We ran PBEsol on a substitutional Mg impurity at the Li site (MgLi) in cubic caesium lithium molybdate (1 in 4) and found that its unit cell dimension a is 8.476 angstrom, its avg. dopant–NN distance (4 neighbors) is 1.917 angstrom and its volumetric strain based on volume per atom is 2.502 %.

When monoclinic Sn₂SSe (P2₁/m) is calculated with rev-vdW-DF2, the unit cell dimension a is 4.414 angstrom, the unit-cell parameter b is 4.114 angstrom, the lattice parameter c is 11.48 angstrom, the ρ_calc is 5.550 g/cm³, the ⟨d_NN⟩ is 2.698 angstrom and the β angle of the conventional unit cell is 90.07 °.

We ran PBEsol on a substitutional Al impurity at the Cd site (AlCd) in cubic cadmium monoxide (F4̄3m) (1 in 16) and found that its unit cell dimension a is 5.000 angstrom, its avg. dopant–NN distance (4 neighbors) is 1.809 angstrom and its volumetric strain based on volume per atom is -2.799 %.

We ran PBEsol on In2AlAs2Sb (P3m1) and found that its unit cell dimension a is 4.309 angstrom, its lattice parameter c is 10.59 angstrom, its ρ_calc is 5.151 g/cm³, its ⟨d_NN⟩ is 2.584 angstrom and its smallest interatomic separation is 2.456 angstrom.

We ran PBE on Hf2ZrTiO8 (Cmm2) and found that its unit cell dimension a is 6.815 angstrom, its unit-cell parameter b is 6.833 angstrom, its lattice parameter c is 6.365 angstrom, its ρ_calc is 6.993 g/cm³, its ⟨d_NN⟩ is 2.037 angstrom and its smallest interatomic separation is 1.993 angstrom.

We ran r²SCAN on PaPt3 (P63/mmc) and found that its unit cell dimension a is 5.715 angstrom, its lattice parameter c is 5.088 angstrom, its ρ_calc is 18.84 g/cm³, its ⟨d_NN⟩ is 2.840 angstrom and its smallest interatomic separation is 2.834 angstrom. Experiment gives it a = 5.704, c = 4.957 Å (powder, Debye-Scherrer X-ray diffraction).

When 4H-Ag (P63/mmc) is calculated with PBEsol, the unit cell dimension a is 2.853 angstrom, the lattice parameter c is 9.442 angstrom, the ρ_calc is 10.77 g/cm³, the ⟨d_NN⟩ is 2.853 angstrom and the smallest interatomic separation is 2.853 angstrom. As measured, it has a = 2.886, c = 10 Å (diffraction). As measured, Ag (phase not stated) has a density of 10.5 g/cm³ (293 K, cubic).

We ran r²SCAN on a substitutional Pd impurity at the Au site (PdAu) in B2 MgAu (1 in 16) and found that its unit cell dimension a is 3.259 angstrom, its avg. dopant–NN distance (8 neighbors) is 2.802 angstrom and its volumetric strain based on volume per atom is -0.690 %.

We ran PBEsol on YSc2In2N5 (Immm) and found that its unit cell dimension a is 3.269 angstrom, its unit-cell parameter b is 4.657 angstrom, its lattice parameter c is 16.30 angstrom, its ρ_calc is 6.405 g/cm³, its ⟨d_NN⟩ is 2.270 angstrom and its smallest interatomic separation is 2.216 angstrom.

We ran PBE on a substitutional Au impurity at the Ni site (AuNi) in orthorhombic MnNiCl₄ (Cmmm) (1 in 4) and found that its unit cell dimension a is 8.261 angstrom, its unit-cell parameter b is 8.444 angstrom, its lattice parameter c is 3.679 angstrom, its avg. dopant–NN distance (6 neighbors) is 2.611 angstrom and its volumetric strain based on volume per atom is 3.129 %.

We ran PBE on a substitutional Al impurity at the Si site (AlSi) in tetragonal cobalt disilicide (I4/mmm) (under -1.2% of biaxial strain in the (001) plane, 1 in 16) and found that its unit cell dimension a is 3.743 angstrom, its lattice parameter c is 5.489 angstrom, its avg. dopant–NN distance (4 neighbors) is 2.373 angstrom and its volumetric strain based on volume per atom is 0.862 %.

We ran r²SCAN on a substitutional Au impurity at the Ag site (AuAg) in cubic Na₃AgIn₂ (Fd3̄m) (1 in 4) and found that its unit cell dimension a is 13.61 angstrom, its avg. dopant–NN distance (6 neighbors) is 2.921 angstrom and its volumetric strain based on volume per atom is -0.665 %.

When ZnSnN2 (P-6m2) is calculated with PBEsol, the unit cell dimension a is 3.630 angstrom and the lattice parameter c is 4.487 angstrom.

When trigonal WAlN₂ (P3m1) is calculated with PBEsol, the unit cell dimension a is 2.972 angstrom, the lattice parameter c is 5.770 angstrom, the ρ_calc is 8.986 g/cm³, the ⟨d_NN⟩ is 1.894 angstrom and the smallest interatomic separation is 1.841 angstrom.

When trigonal In₂TeSe (P3m1) is calculated with r2SCAN+D3(BJ), the unit cell dimension a is 4.176 angstrom, the lattice parameter c is 17.29 angstrom, the ρ_calc is 5.548 g/cm³, the ⟨d_NN⟩ is 2.741 angstrom and the average interlayer spacing is 8.642 angstrom.

When rhombohedral LiAlPI (R3m) is calculated with LDA, the unit cell dimension a is 4.193 angstrom and the lattice parameter c is 19.45 angstrom.

We ran r²SCAN on tetragonal AlB₂P₃ (I4̄m2) and found that its unit cell dimension a is 3.383 angstrom, its lattice parameter c is 15.01 angstrom, its ρ_calc is 2.735 g/cm³, its ⟨d_NN⟩ is 2.063 angstrom and its mean nearest-neighbour (NN) distance of phosphorus for a coordination number of 2 is 2.018 angstrom.

When hexagonal BaSrZn₂Ge₂ (P6̄m2) is calculated with PBE, the unit cell dimension a is 4.389 angstrom and the lattice parameter c is 9.619 angstrom.

When monoclinic TaPtAs₂Br₂ (Pm) is calculated with PBE+D3(BJ), the unit cell dimension a is 5.912 angstrom, the unit-cell parameter b is 3.265 angstrom, the lattice parameter c is 7.462 angstrom, the ρ_calc is 8.502 g/cm³, the ⟨d_NN⟩ is 2.581 angstrom and the β angle of the conventional unit cell is 111.6 °.

We ran PBEsol on rhombohedral CuZn (R3̄m) and found that its unit cell dimension a is 2.620 angstrom, its lattice parameter c is 12.47 angstrom, its ρ_calc is 8.665 g/cm³, its ⟨d_NN⟩ is 2.571 angstrom and its smallest interatomic separation is 2.571 angstrom. As measured, CuZn (zhanghengite, Pm-3m) has a density of 8.32 g/cm³ (calculated from X-ray cell).

We ran PBEsol on Ni (Fm-3m) and found that its unit cell dimension a is 3.462 angstrom, its ρ_calc is 9.394 g/cm³, its ⟨d_NN⟩ is 2.448 angstrom and its mean nearest-neighbour (NN) distance of nickel for a coordination number of 12 is 2.448 angstrom. Experiment gives it a = 3.524 Å (fcc) and a density of 8.9 g/cm³ (fcc, 298 K).

When a substitutional Te impurity at the P site (TeP) (next to 1 Al and 3 Ga) in rhombohedral GaAl₃P₂Sb₂ (R3m) (25% Te) is calculated with PBE, the unit cell dimension a is 4.217 angstrom, the lattice parameter c is 42.05 angstrom, the avg. dopant–NN distance (4 neighbors) is 2.765 angstrom and the volumetric strain based on volume per atom is 6.383 %.

We ran PBEsol on a substitutional Li impurity at the Zn site (LiZn) (site 2 of 2) in trigonal Cd₂ZnSe₃ (P3m1) (1 in 6) and found that its unit cell dimension a is 4.177 angstrom, its lattice parameter c is 20.72 angstrom, its avg. dopant–NN distance (4 neighbors) is 2.574 angstrom and its volumetric strain based on volume per atom is 0.071 %.

When a substitutional Al impurity at the Ge site (AlGe) in a sheet of GeTiO₃ (1 in 6) is calculated with PBEsol, the unit cell dimension a is 4.998 angstrom, the thickness t measured between outermost atomic centres is 4.309 angstrom, the avg. dopant–NN distance (3 neighbors) is 1.815 angstrom and the ΔA_atom/A_atom is 0.636 %.

When a substitutional S impurity at the As site (SAs) in a sheet of Zn₂AsBr (1 in 9) is calculated with PBE, the unit cell dimension a is 4.151 angstrom, the thickness t measured between outermost atomic centres is 3.729 angstrom, the avg. dopant–NN distance (4 neighbors) is 2.387 angstrom and the ΔA_atom/A_atom is -0.478 %.

When a substitutional Au impurity at the Pb site (AuPb) in tetragonal lead monoselenide (I4/mmm) (under +1% of biaxial strain in the (001) plane, 12.5% Au) is calculated with PBEsol, the unit cell dimension a is 4.407 angstrom, the lattice parameter c is 5.897 angstrom, the avg. dopant–NN distance (6 neighbors) is 2.993 angstrom and the volumetric strain based on volume per atom is -2.870 %.

We ran PBEsol on hexagonal YH₂F (P6/mmm) and found that its unit cell dimension a is 3.816 angstrom, its lattice parameter c is 4.319 angstrom, its ρ_calc is 3.352 g/cm³, its ⟨d_NN⟩ is 2.181 angstrom and its mean nearest-neighbour (NN) distance of yttrium for a coordination number of 8 is 2.192 angstrom.

We ran PBE+D3(BJ) on trigonal Sb₂Cl₃I₃ (P31m) and found that its unit cell dimension a is 7.126 angstrom, its lattice parameter c is 6.395 angstrom, its ρ_calc is 4.314 g/cm³, its ⟨d_NN⟩ is 2.823 angstrom and its average interlayer spacing is 6.396 angstrom.

When a substitutional As impurity at the Si site (AsSi) in cubic MoNiSi (F4̄3m) (1 in 8) is calculated with PBE, the unit cell dimension a is 5.618 angstrom, the avg. dopant–NN distance (4 neighbors) is 2.462 angstrom and the volumetric strain based on volume per atom is 0.774 %.

When a substitutional S impurity at the P site (SP) in tetragonal Sc₂PBr₃ (P4/mmm) (1 in 4) is calculated with PBE, the unit cell dimension a is 5.368 angstrom, the lattice parameter c is 5.319 angstrom, the avg. dopant–NN distance (4 neighbors) is 2.767 angstrom and the volumetric strain based on volume per atom is -0.167 %.

When rocksalt hafnium(IV) carbide (Fm3̄m) is calculated with PBE, the unit cell dimension a is 4.647 angstrom. Measurements on it find a = 4.64 Å.

We ran PBE on GeSi2N4 (Pm) and found that its unit cell dimension a is 7.785 angstrom, its unit-cell parameter b is 2.985 angstrom and its lattice parameter c is 7.815 angstrom.